Calculated properties

| Crystal | Symmetry | System | Theory | Remark | Result | measured |
|---|---|---|---|---|---|---|
| BaCaMgTe3 | Pnma | - | evGW0 | - | calculated VBM–CBM gap 3.22 eV | - |
| layered lithium niobite | - | - | DFT-HSE06 | - | heat of formation -2.49 eV atom⁻¹ | - |
| CaPrNiAlO6 | R3 | - | DFT-r2SCAN | 4f moments left out | magnetization M 0.00 μB/atom | - |
| CsGaTe2 | P4_12_12 | - | r2SCAN+rVV10 | - | crystallographic density Dx 4.88 g/cm^3; energy above the convex hull of competing phases -63 meV/atom; cohesive energy (E_coh) 3.10 eV atom⁻¹ | - |
| Ir3AlSi3 | P4_12_12 | (110)-oriented surface | DFT-r2SCAN | perhaps lowered by a distortion | surface energy 1.96 J m⁻² | - |
| Ag3TaS4 | Pmn2_1 | - | r2SCAN+rVV10 | with a line 86% as strong at 387 cm⁻¹ | position of the strongest infrared absorption line 401 cm-1 | - |
| Sc3VO6 | R-3 | - | r2SCAN+U with independent particles and r2SCAN+U's gap, where absorption reaches 1 per μm | by direct transitions alone, 0.21 eV above the indirect gap | threshold energy hν for an absorption coefficient of 1 per micron 1.60 eV | - |
| CaP3NOF18 | P1 | - | r2SCAN+rVV10 | - | bulk modulus B0 16 GPa | - |
| SiBC2 | F-43m | - | DFT-r2SCAN | - | G 45 GPa; elastic modulus 121 GPa | - |
| Hf2ZrN4 | Cmcm | - | DFT-r2SCAN | - | crystallographic density Dx 9.99 g/cm^3; energy above the convex hull of competing phases -3 meV/atom; cohesive energy (E_coh) 7.22 eV atom⁻¹ | - |
| Sc8N7 | Fm-3m | - | DFT-r2SCAN | - | intermediate-to-maximum principal plasma frequency ratio 1; solar absorptance αs (flat surface) 70 %; visible light transmittance of a film 200 nm thick 6 %; plasmonic FOM (−Re ε/Im ε) at 555 nm 0.00; reflectance R at λ = 555 nm 23 %; difference in reflectivity between polarization directions at a wavelength of 555 nm 0 points | - |
| MnFe2 | Fd-3m | double counting: fixed, bands: r2scan, kelvin: 600 | r2SCAN+DMFT at 600 K with a fixed double counting, paramagnetic, with an assumed rate for phonons | - | dc resistivity ρ at T = 600 K (DMFT) 99 uOhm cm; thermoelectric power calculated within DMFT at 600 K -3 μV/K | - |
| BiRu3IrTe3Se4 | R3 | - | optB86b-vdW | - | crystallographic density Dx 9.55 g/cm^3; energy above the convex hull of competing phases 59 meV/atom | - |
| In4WO5 | I4/m | - | r2SCAN+rVV10 | - | crystallographic density Dx 7.78 g/cm^3; energy above the convex hull of competing phases 115 meV/atom; cohesive energy (E_coh) 4.81 eV atom⁻¹; density of states at the Fermi level 0.09 per eV per atom | - |
| InSn4Sb7 | P3m1 | - | r2SCAN+rVV10 | - | heat of formation -0.01 eV atom⁻¹ | - |
| TlRh5S8 | C2/m | - | DFT-r2SCAN | - | crystallographic density Dx 6.19 g/cm^3; cohesive energy (E_coh) 4.36 eV atom⁻¹ | - |
| Lu3PtAu2Sn3 | Imm2 | - | DFT-PBEsol | - | magnetization M 0.00 μB/atom | - |
| Cu9Au5 | R-3m | (01-15)-oriented surface | DFT-r2SCAN | perhaps lowered by a distortion | surface energy 1.12 J m⁻² | - |
| ordered Cd0.25Zn0.75Se | P2_1 | - | DFT-HSE06 | - | calculated VBM–CBM gap 2.22 eV | Cd0.25Zn0.75Se (alloy, F-43m): band gap = 2.46 eV (film, 15 K, photoluminescence) |
| BaVB2O6 | R-3 | temperature: 300 | Boltzmann equation in PET-OMat, on a structure that the potential relaxed and DFT didn't | - | average κL at 300 K (MLIP, BTE) 2.36 W m⁻¹ K⁻¹; MLIP-BTE lattice thermal conductivity κL in the best-conducting direction at 300 K 2.81 W m⁻¹ K⁻¹; LTC in the most thermally resistive direction at 300 K from the phonon Boltzmann equation with MLIP force constants 1.45 W m⁻¹ K⁻¹; lattice thermal conductivity anisotropy ratio κ_max/κ_min at 300 K (BTE, machine-learned potential) 1.93; orientation-averaged phonon thermal conductivity at 300 K excluding phonon-isotope scattering (BTE with MLIP force constants) 2.38 W m⁻¹ K⁻¹; average phonon linewidth-to-frequency ratio at 300 K from the Boltzmann transport equation with a machine-learned interatomic potential 4.64 % | - |
| NiPdO3 | R-3 | - | DFT-r2SCAN | - | bulk modulus B0 209 GPa | - |
| rock-salt ScAs | Fm-3m | - | DFT-r2SCAN | - | bulk modulus B0 92 GPa | - |
| SrSc2Se4 | P2/m | (111)-oriented surface | r2SCAN+rVV10 | - | valence band maximum below the vacuum level 5.26 eV | - |
| Sc2Tc3Ru | P6_3/mmc | (10-12)-oriented surface | DFT-r2SCAN | - | workfunction 3.78 eV | - |